DFT results

LDA gives theta-aluminium oxide ((001)-plane biaxial strain: -1%) an energy difference ΔE with respect to the unstrained lattice of 2.424 meV per atom and an average in-plane stress (tensile positive) of -3.848 GPa.

GW (G0W0@r²SCAN) gives KSnFI2 (P21/m) (+3% biaxial strain in the (001) plane) a calculated direct band gap of 3.883 eV.

PET-MAD-S 1.6 (machine-learned potential) gives monoclinic ordered Sn1.5Ge0.5C (Cm) a highest zone-center phonon frequency of the computed cell of 571.0 cm-1.

HSE06 predicts that RuPSe (P21/c) (+2.25% biaxial strain in the (001) plane) has a calculated direct band gap of 1.527 eV, an energy difference ΔE with respect to the unstrained lattice of 20.58 meV per atom and an average in-plane stress (tensile positive) of 8.753 GPa.

N12 gives orthorhombic RhPtAl2 (Cmmm) a density of states within about 0.2 eV of the Fermi energy of 0.326 states/eV per atom and a Fermi velocity averaged over the Fermi surface of 7.139 10⁵ m/s.

HSE06 gives ScAl3N4 (R3m) a calculated energy gap of 4.2 eV.

CAM-B3LYP gives trigonal Cd3Zn3S2Te4 (P3m1) an elastic stiffness coefficient c33 of 102.0 GPa, an elastic stiffness coefficient c44 of 18.66 GPa, a Poisson's ratio (Hill) of 0.318, a longitudinal sound velocity vl (polycrystalline) of 3.824 km s⁻¹, an isotropic aggregate VS of 1.975 km s⁻¹ and an elastic-constant Debye temperature TD of 214.4 K.

r²SCAN+SOC gives orthorhombic TaNb3Au (Cmmm) (remark: doubtful: it includes the strain energy of another functional's geometry) a formation energy of -0.1 eV atom⁻¹.

PET-OMat-S (machine-learned potential) gives tetragonal CuAl3 (P4/nmm) a formation energy of -0.1 eV atom⁻¹.

PET-MAD-S 1.6 (machine-learned potential) predicts that tetragonal BaLa2Cd (P4mm) (remark: without LO-TO splitting) has an ω_max(Γ) of 103 cm-1.

r²SCAN+D3(BJ) gives tetragonal Au2TiAl (P4/mmm) (remark: doubtful) a Fermi velocity averaged over the Fermi surface of 6.018 10⁵ m/s.

PBEsol predicts that trigonal LaScCN2O2 (P3m1) has an average volume per atom of 14 Å³ per atom.

HSE06 gives monoclinic CaGe4O9 (C2) an average volume per atom of 12 Å³ per atom.

r²SCANh gives PbLa2TiO6 (R-3) a calculated direct band gap of 3.134 eV.

r2SCAN gives tetragonal zircon bismuth orthovanadate ((001)-plane biaxial strain: +1.5%) an average volume per atom of 15 Å³ per atom. When unstrained BiVO4 (I41/amd) is measured, the volume is 14.63 Å³/atom (diffraction).

PBEsol gives orthorhombic Sc6Ir3Cu2Ag (Immm) a longitudinal sound velocity vl (polycrystalline) of 4.692 km s⁻¹, an isotropic aggregate VS of 2.245 km s⁻¹ and an elastic-constant Debye temperature TD of 293.8 K.

AM05 gives rhombohedral LiAgCaPbBr6 (R3) a CBM effective mass of 0.86 m_e.

PBEsol gives tetragonal NaAgC2 (P4/mmm) a bulk modulus K of 42 GPa.

r2SCAN predicts that hexagonal niobium diboride (P63/mmc) has a formation energy of -0.7 eV atom⁻¹. In the lab, NbB2 (P6/mmm) shows a formation enthalpy of -219 kJ/mol (298 K, calorimetry).

PBEsol gives Hf4Pt4ZnHg3 (P-1) (remark: doubtful: the cell and its end members may not have kept one structure) a mixing energy relative to HfPtZn and HfPtHg in the Cmcm structure of 5.153 meV per atom.

AM05 gives tetragonal lithium rubidium molybdate (I-4) (remark: doubtful) a harmonic average of the effective mass of holes over crystal directions of 4.975 m_e.

MACE-MPA-0 (machine-learned potential) predicts that rhombohedral NaTaN2 (R-3m) (at p = 2.5 GPa) has an average volume per atom of 12 Å³ per atom.

LAK predicts that thiogallate-type cadmium aluminum selenide has a calculated direct band gap of 2.868 eV. Measurements on CdAl2Se4 (I-4) find a band gap of 3.07 eV (single crystal, 85 K, transmittance and reflectance).

r²SCAN+D4 gives triclinic CuAlCOCl4 (P-1) (+1% uniaxial deformation along [100]) (remark: doubtful: the cell may not be fully relaxed) a calculated energy gap of 4.0 eV.

r²SCAN+D3(BJ)-ATM predicts that rhombohedral MgSiS3 (R-3) (remark: without LO-TO splitting) has an ω_max(Γ) of 467 cm-1.

HSE06 predicts that HfTi2C3 (P-3m1) (at 15 GPa) has an average volume per atom of 12 Å³ per atom.

PBEsol predicts that tetragonal BeAu2SiTe4 (I-4) has an average volume per atom of 27 Å³ per atom.

HSE06 predicts that Pd2CoAu (P4/mmm) (remark: without LO-TO splitting) has an ω_max(Γ) of 235 cm-1.

LAK gives tetragonal ZrRh2Pd (P4/mmm) a density of states within about 0.2 eV of the Fermi energy of 1.026 states/eV per atom and a Fermi velocity averaged over the Fermi surface of 3.520 10⁵ m/s.

PBEsol gives orthorhombic CaYAgTe3 (Cmcm) an average volume per atom of 28 Å³ per atom.

rVV10 gives tetragonal NaGaS2 (I-42d) (remark: doubtful: it includes the strain energy of another functional's geometry) a formation energy of -1.1 eV atom⁻¹.

rVV10 predicts that 1T-NbSe2 (P-3m1) (-0.75% uniaxial strain along [1-100]) has a lowest zone-centre optic mode frequency (negative when imaginary) of 140.7 cm-1.